| Compound | Symmetry | System | Functional | Calculated smallest direct gap [eV] | experiment |
|---|---|---|---|---|---|
| monoclinic WMoS₄ | Cm | sheet, 1 layer | LDA | 1.785 | bulk WMoS4 (alloy, P63/mmc): smallest direct gap 1.85 eV (photoluminescence) |
| trigonal InGaAlAs₃ | P3m1 | (112̄0) surface, 8.2 Å film | HSE06@PBE | 1.921 | - |